Computed values

Crystal & Symmetry & Case & expt. & Theory & Remark & Result \\
\hline
SrTe$_{2}$ & I4/mcm & - & - & HSE06 & - & calculated minimum direct band gap 2.07 eV; calculated energy gap including spin-orbit interaction 0.83 eV \\
CoMnN2 & R3m & - & - & r2SCAN & - & maximum local moment m$_{max}$ 2.06 Bohr magnetons; saturation magnetisation μ_0M_s 0.00 T; abs(P(E$_{F}$)) 65 % \\
Ta$_{2}$Nb$_{2}$C$_{3}$ & R$\bar{3}$m & - & - & r2SCAN & - & G 183 GPa; Young's modulus E 452 GPa \\
Hf$_{3}$TiN$_{2}$ & Pm & slab: large & - & r2SCAN & −3.07 eV on another face & meta-GGA (r2SCAN) adsorption energy for *F -3.524 eV \\
cadmium metaniobate & Pbcn & - & - & r2SCAN & - & K$_{0}$ 143 GPa \\
AgPb$_{11}$Sn$_{4}$Te$_{16}$ & P1 & - & - & HSEsol & - & average volume per atom 32.2 Å³ per atom \\
GaRuO$_{4}$ & P2/c & - & - & r2SCAN & - & average volume per atom 10.2 Å³ per atom \\
HfMoSi & Pnma & - & - & r2SCAN+rVV10 & - & average volume per atom 16.3 Å³ per atom \\
Ag$_{2}$Ga$_{2}$Se$_{3}$S & C2 & substitutional copper on the gallium site (Cu$_\text{Ga}$) & - & the study of a defect (r2SCAN, against HSE06's band edges, with one trapped carrier's self-interaction removed) & - & formation energy of the defect with the Fermi level at mid-gap, under growth conditions that favour it 0.70 eV \\
Sc$_{7}$IrMo$_{12}$O$_{48}$ & P1 & - & - & r2SCAN & - & average volume per atom 17.9 Å³ per atom \\
potassium bisulfide & P2$_{1}$/m & - & KSH (hexagonal, R-3m): density = 1.69 g/cm³ (298 K) & r2SCAN+rVV10 & - & ρ$_{calc}$ 1.78 g/cc; formation energy with respect to competing phases -173 meV/atom; atomization energy per atom 3.03 eV atom⁻¹ \\
Mg$_{3}$BeSe$_{4}$ & I$\bar{4}$2m & - & - & the study of doping limits (r2SCAN+rVV10, against HSE06's band edges) & - & n-type Fermi-level pinning position below the conduction band edge 0.30 eV; p-type dopability limit above the valence band edge 0.18 eV \\
Sr$_{2}$Si$_{5}$N$_{8}$ & Pmn2$_{1}$ & - & - & r2SCAN & - & magnetization M 0.00 μB/atom \\
Zn4TeSe3 & R3m & interstitial F & - & r2SCAN & - & E$_{bind}$ (single F interstitial) 2.04 eV; relaxation volume of one F interstitial 3.7 Å^3; change in total magnetization of the cell upon insertion of one F atom 0.00 Bohr magnetons \\
Mg14CdAl & P-6m2 & - & - & r2SCAN & - & ρ$_{calc}$ 2.28 g/cc; formation energy with respect to competing phases 14 meV/atom; atomization energy per atom 1.80 eV atom⁻¹; density of states at the Fermi energy 0.36 per eV per atom \\
Y$_{2}$ScGa$_{3}$O$_{9}$ & P6$_{3}$cm & - & - & HSE06 & - & average volume per atom 11.8 Å³ per atom \\
TiTa$_{5}$C$_{6}$ & C2/m & (131)-oriented surface & - & the study of adsorption in HSE06 (starting from r2SCAN's structures) & - & DFT-HSE06 adsorption energy of atomic oxygen -0.027 eV \\
Cu$_{2}$ZnGeTe$_{2}$S$_{2}$ & C2 & - & - & r2SCAN & - & average volume per atom 22.5 Å³ per atom \\
FeSiO3 & C2/c & (110) surface & - & r2SCAN+U & with the H2O split & ΔE$_{ads}$(H$_{2}$O) at a metal/metalloid cation site -1.10 eV; relative energy of adsorption ΔE$_{ad}$(H$_{2}$O) − ΔE$_{ad}$(NH$_{3}$) at a surface metal or metalloid ion -0.11 eV \\
Nb6Ni7 & R-3m & - & - & r2SCAN & - & K$_{0}$ 211 GPa \\
BaNb$_{4}$O$_{6}$ & P4/mmm & (001)-oriented surface, slab: large & - & r2SCAN & - & CO adsorption energy using the regularized-restored SCAN (r²SCAN) functional -0.971 eV \\
SmCoGa$_{4}$ & Cmcm & - & volume = 17.32 Å³/atom (293 K, diffraction) & r2SCAN & - & average volume per atom 17.1 Å³ per atom \\
Nb$_{4}$InC$_{3}$ & P6$_{3}$/mmc & - & - & r2SCAN & - & degree of elongation of the equilibrium particle shape 1; flatness of the minimum-surface-energy crystal shape 1.02; weighted surface energy γ̄ (Wulff shape) 2.12 J/m²; E$_{f}$ of a 5 nm nanoparticle -0.397 eV atom⁻¹; sphericity (Wulff construction) 0.93 \\
wurtzite-stannite Cu$_{2}$MgSiS$_{4}$ & - & - & band gap = 3.2 eV (orthorhombic) & HSE06+D3 & - & calculated band-gap energy 3.25 eV \\
HgZnSiS4 & I-4 & neutral S vacancy, S-rich & - & r2SCAN & - & formation energy 1.96 eV \\
GdCu$_{4}$Hg & F$\bar{4}$3m & (110)-oriented surface & - & r2SCAN & - & surface energy per unit area 1.51 J/m² \\
Cu4Ga & I4/m & - & - & r2SCAN & - & average volume per atom 12.0 Å³ per atom \\
PmAg$_{4}$Cd & F$\bar{4}$3m & - & - & r2SCAN & - & K$_{0}$ 88 GPa \\
Cd2SnS4 & I-42m & - & - & r2SCAN & - & magnetization M 0.00 μB/atom \\
TbGeO$_{3}$Cl & C2/m & - & - & r2SCAN & - & average volume per atom 14.6 Å³ per atom \\
Hg2ZnS3 & Cmc21 & - & - & a fit to the RPA's screening (on r2SCAN's bands) & - & range-separation parameter of the model dielectric function 1.23 Å⁻¹ \\
Hf$_{8}$C$_{4}$N & R$\bar{3}$m & copper at an interstitial site (Cu$_\text{i}$) & - & r2SCAN & - & change in total magnetization of the cell upon insertion of one Cu atom 0.00 Bohr magnetons \\